Calculated properties

Within PBEsol+DMFT at 600 K, paramagnetic, Pb3Fe2F12 [P-1, triclinic] is found to have a largest instantaneous local moment along one axis by DMFT of 4.82 μB, a paramagnet's largest lasting local moment along one axis by DMFT of 4.80 μB and a gap of the paramagnet by DMFT of 4.58 eV.
NiCrO4 [Cmcm, orthorhombic] was studied in r2SCAN+DMFT at 600 K, paramagnetic, where its largest instantaneous local moment along one axis by DMFT equals 1.85 μB, its paramagnet's largest lasting local moment along one axis by DMFT equals 1.78 μB and its paramagnet's gap by DMFT equals 1.9 eV.
Ca3Mn2O7 [I4/mmm] was studied in r2SCAN+DMFT at 600 K, paramagnetic, where its largest instantaneous local moment along one axis by DMFT equals 3.05 μB, its paramagnet's largest lasting local moment along one axis by DMFT equals 2.85 μB and its paramagnet's gap by DMFT equals 2.1 eV. In experiments on Ca3Mn2O7 (Cmc21), the band gap is 1.29 eV (polycrystal, 295 K, diffuse reflectance).
Cu3MgV4O14 [P1, triclinic] was studied in r2SCAN+DMFT at 600 K, paramagnetic, where its largest instantaneous local moment along one axis by DMFT equals 0.94 μB, its paramagnet's largest lasting local moment along one axis by DMFT equals 0.84 μB and its gap of the paramagnet by DMFT equals 2.48 eV.
Within PBEsol+DMFT at 600 K, paramagnetic, Bi3MnO7 [Pm, monoclinic] is found to have a largest instantaneous local moment along one axis by DMFT of 3.18 μB, a paramagnet's largest lasting local moment along one axis by DMFT of 2.98 μB and a gap of the paramagnet by DMFT of 1.02 eV.
Within r2SCAN+DMFT at 600 K, paramagnetic, NbVO4 [Pbcn, orthorhombic] is found to have a largest instantaneous local moment along one axis by DMFT of 2.12 μB and a paramagnet's largest lasting local moment along one axis by DMFT of 1.88 μB.
Within PBEsol+DMFT at 600 K, paramagnetic, VMoO5 [P4/n] is found to have a largest instantaneous local moment along one axis by DMFT of 1.61 μB, a paramagnet's largest lasting local moment along one axis by DMFT of 0.95 μB and a gap of the paramagnet by DMFT of 0.8 eV. Experiment gives it an optical gap of 0.9 eV (direct allowed plot, lower of two edges, photoacoustic spectroscopy).
Within PBEsol+DMFT at 600 K, paramagnetic, olivine-type CaMnGeO4 is found to have a largest instantaneous local moment along one axis by DMFT of 4.88 μB, a paramagnet's largest lasting local moment along one axis by DMFT of 4.87 μB and a gap of the paramagnet by DMFT of 3.67 eV.
Within r2SCAN+DMFT at 600 K, paramagnetic, Li2RuO3 [C2/m, monoclinic] is found to have a largest instantaneous local moment along one axis by DMFT of 1.59 μB, a paramagnet's largest lasting local moment along one axis by DMFT of 0.62 μB and a gap of the paramagnet by DMFT of 0.0 eV. As measured, Li2RuO3 (monoclinic dimerized honeycomb (valence bond crystal), P21/m) has a band gap of 0.11 eV (single crystal, 300 K, infrared reflectance with Tauc-Lorentz fit).
trirutile Ta2VO6 was studied in r2SCAN+DMFT at 600 K, paramagnetic, where its largest instantaneous local moment along one axis by DMFT equals 2.99 μB, its paramagnet's largest lasting local moment along one axis by DMFT equals 2.90 μB and its gap of the paramagnet by DMFT equals 2.4 eV.
Within r2SCAN+DMFT at 600 K, paramagnetic, CoTiO3 [R-3, rhombohedral] is found to have a largest instantaneous local moment along one axis by DMFT of 2.87 μB and a paramagnet's largest lasting local moment along one axis by DMFT of 2.84 μB.
Within PBEsol+DMFT at 600 K, paramagnetic, MgCoO2 [P2_1/m, monoclinic] is found to have a largest instantaneous local moment along one axis by DMFT of 2.90 μB, a paramagnet's largest lasting local moment along one axis by DMFT of 2.87 μB and a gap of the paramagnet by DMFT of 4.2 eV.
Within r2SCAN+DMFT at 600 K, paramagnetic, Li2Mn4N3 [P21/c] is found to have a largest instantaneous local moment along one axis by DMFT of 4.04 μB, a paramagnet's largest lasting local moment along one axis by DMFT of 3.88 μB and a paramagnet's gap by DMFT of 0.0 eV.
Within r2SCAN+DMFT at 600 K, paramagnetic, Cu3Ni4ScO12 [Im-3, cubic] is found to have a largest instantaneous local moment along one axis by DMFT of 1.27 μB, a paramagnet's largest lasting local moment along one axis by DMFT of 0.35 μB and a paramagnet's gap by DMFT of 0.0 eV.
Within PBEsol+DMFT at 600 K, paramagnetic, SrCoF5 [P2_1/c, monoclinic] is found to have a largest instantaneous local moment along one axis by DMFT of 3.83 μB, a paramagnet's largest lasting local moment along one axis by DMFT of 3.80 μB and a gap of the paramagnet by DMFT of 3.88 eV.
eta-Mn3N2 [I4/mmm] was studied in r2SCAN+DMFT at 600 K, paramagnetic, where its largest instantaneous local moment along one axis by DMFT equals 3.83 μB, its paramagnet's largest lasting local moment along one axis by DMFT equals 3.65 μB and its paramagnet's gap by DMFT equals 0.0 eV.